We ran r2SCAN meta-GGA on ZnZrNb₂O₈ (space group C2/c) and found that its cell volume per atom is 11.2 Å3/atom.
We ran r²SCAN+D4 on GaSe2 (space group P-1) and found that its cell volume per atom is 25.9 Å3/atom.
We ran r2SCAN meta-GGA on La₃HgO₂ (space group Immm) and found that its cell volume per atom is 23.4 Å3/atom.
When Rb₂V₃O₈ (space group P4bm) is calculated with r²SCAN+U, the cell volume per atom is 17.1 Å3/atom.
Measurements on PbHfS3 (Pnma) find a volume of 23.40 Å³/atom (diffraction). When PbHfS₃ (space group Pnma) is calculated with HSE06+D3, the cell volume per atom is 22.4 Å3/atom.
When BaTiO3 (Pm-3m) is measured, the volume is 13.14 Å³/atom (298 K, diffraction). We ran r²SCAN+U+rVV10 on cubic perovskite barium titanium oxide and found that its cell volume per atom is 12.7 Å3/atom.
Experiment gives Ba4Bi3 (I-43d) a volume of 41.94 Å³/atom (diffraction). We ran r²SCAN+rVV10 on Ba4Bi3 (space group I-43d) and found that its cell volume per atom is 42.5 Å3/atom.
Experimentally, Zr (P63/mmc) has a volume of 23.28 Å³/atom (diffraction). When hexagonal close-packed zirconium is calculated with r2SCAN meta-GGA, the cell volume per atom is 23.5 Å3/atom.
We ran HSE06 hybrid DFT on La₈InAl₇O₂₄ (space group Pm3̄m) and found that its cell volume per atom is 11.2 Å3/atom.
When Pd₈B (space group Fm3̄m) is calculated with r2SCAN meta-GGA, the cell volume per atom is 14.3 Å3/atom.
We ran r2SCAN meta-GGA on Ca9Si5 (space group P63/m) and found that its cell volume per atom is 27.2 Å3/atom.
We ran r2SCAN meta-GGA on BaCaSi (space group Pnma) and found that its cell volume per atom is 33.1 Å3/atom.
When Ba₃Al₃N₅ (space group P1̄) is calculated with HSE06 hybrid DFT, the cell volume per atom is 16.1 Å3/atom.
We ran r2SCAN meta-GGA on Ag₈Mg₃Ga₄TaF₂₈ (space group P1) and found that its cell volume per atom is 13.1 Å3/atom.
When HoMn₆Sn₄Ge₂ (space group P6/mmm) is calculated with r2SCAN meta-GGA, the cell volume per atom is 17.8 Å3/atom.
When Tb₂Ni₂In (space group Cmmm) is calculated with r2SCAN meta-GGA, the cell volume per atom is 20.3 Å3/atom.